Simulation summary

Formula, Space group, System, experiment, Functional, Remark, Result
TiSiO4, I41md, -, -, DFT-LDA, -, formation energy per atom -3.3 eV per atom
Al3 As2 Ga3 P4, Pmm2, -, -, GGA-PBE, -, longest Ga bond length in the first coordination shell 2.462 Å
Bi1 Ge1 Sb1 Te4, C2/m, -1.6% (001) biaxial strain, -, RPBE, "doubtful: the average over energy may be far from the value at the Fermi level itself, and can even change the other way", density of states N(E) averaged over approximately EF ± 0.4 eV 0.436 states/eV per atom
Mg1 O3 Zn2, P3m1, "ε_biax = -4.5% in the (10-10) plane, all other strains zero", "Mg1 O3 Zn2 (alloy, P63mc): band gap = 3.99 eV (film, optical transmission)", HSE06@PBE, -, computed direct band gap 3.051 eV
fcc cobalt metal, -, -, volume = 11.17 Å³/atom (diffraction), GGA-PBE, -, mean atomic volume 11 Å3/atom
NiSi2, Fm-3m, "+2% biaxial strain in the (001) plane, other dimensions held", -, PET-MAD-S 1.6 (machine-learned potential), -, strain energy per atom 10.99 meV per atom; average of the two in-plane principal stresses (tension taken as positive) 6.090 GPa
Hf1 Nb1 Si4 Ti2, Pmmm, -, -, PET-OMat-S (machine-learned potential), without LO-TO splitting, highest optical phonon frequency at Γ 376 cm-1
monoclinic caustic soda, -, under uniaxial strain of +3% in the [010] direction, -, GW (G0W0 from PBE), -, computed energy band gap 5.8 eV
Cr3 Ni1 O8 Sr1, R-3m, -, -, PBE+U, -, mean atomic volume 14 Å3/atom
cubic perovskite lanthanum cobaltate, -, pressurized to 10 GPa, "LaCoO3 (R-3c) at ambient pressure: band gap = 0.3 eV (at an unstated temperature, by optical conductivity)", HSEsol, -, computed direct band gap 2.453 eV
Ga7 In1 P8, P3m1, -, -, DFT-LDA, -, lattice constant a 3.837 Å; c lattice constant 25.38 Å; calculated density 4.364 g/cm3; average nearest-neighbor distance 2.350 Å; shortest center-to-vertex distance in the P coordination polyhedron 2.327 Å; longest P bond length in the first coordination shell 2.514 Å
Ba1 O6 Sr1 Zr2, P4/mmm, under uniaxial strain of +0.75% in the [100] direction, -, r²SCAN, -, c lattice constant 8.344 Å; calculated density 5.705 g/cm3; average nearest-neighbor distance 2.255 Å; shortest center-to-vertex distance in the Ba coordination polyhedron 2.963 Å; longest Ba bond length in the first coordination shell 2.999 Å; mean ε_trans -0.148 %
Na1 Sb1 Te2, R-3m, -, -, LAK, -, ΔE relative to P3m1 -34.47 meV per atom
diamond-cubic germanium, Fd-3m, -, "shear modulus = 56.4 GPa (isotropic-solid value), Young's modulus = 129 GPa, C11 = 126 GPa (diamond structure, 298 K), C12 = 48 GPa (single crystal, 300 K), C44 = 67.1 GPa (diamond structure), Poisson's ratio = 0.278 (diamond cubic, 125 to 375 K)", GFN1-xTB (tight binding), -, Hill shear modulus 32.72 GPa; aggregate Young's modulus Y (VRH) 84.83 GPa; C11 103.8 GPa; C12 52.18 GPa; C44 38.36 GPa; VRH Poisson's ratio 0.296
Sb4 Sr1 Zn4 Zr1, P2/m, +1.5% (001) biaxial strain, -, GGA-PBEsol, -, mean atomic volume 24 Å3/atom
I2 La1 N2 Sb1, Pmm2, pressurized to 1 GPa, -, PBE+D3(BJ), -, mean atomic volume 26 Å3/atom
F1 Li2 Te2 Y1, Cmmm, -, -, PET-MAD-S 1.6 (machine-learned potential), -, mean atomic volume 27 Å3/atom
Ge1 O8 Si1 Sn2, I-4, -0.8% (110) biaxial strain, -, MACE-MPA-0+D3(BJ) (machine-learned potential), -, mean atomic volume 10 Å3/atom
Al1 Ga1 In2 O6, R3, +1% (11-20) biaxial strain, -, GGA-PBEsol, doubtful, directionally averaged hole effective mass (harmonic mean) 1.792 m_e
Hg1 Te2 Zn1, R3m, +2.4% (11-20) biaxial strain, -, Stillinger-Weber (force field), without LO-TO splitting, highest optical phonon frequency at Γ 259 cm-1
Al1 Ga2 In1 P4, Amm2, -3% (100) biaxial strain, -, r²SCAN, -, computed energy band gap 1.3 eV
indium metal, P6/mmm, -, "In (distorted ccp, I4/mmm): density = 7.31 g/cm³", GGA-PBEsol, -, "calculated density 7.238 g/cm3; average nearest-neighbor distance 3.021 Å; lattice constant a 3.173 Å; c lattice constant 3.021 Å; ⟨dNN⟩ (In site, 8-fold coordination) 3.135 Å"
manganese diboride, P6/mmm, -, volume = 7.93 Å³/atom (diffraction), MACE-MPA-0 (machine-learned potential), not the ground state, mean atomic volume 7 Å3/atom
S1 Se1 Zr1, P3m1, -, -, PBE+D3(BJ), -, formation energy per atom -1.5 eV per atom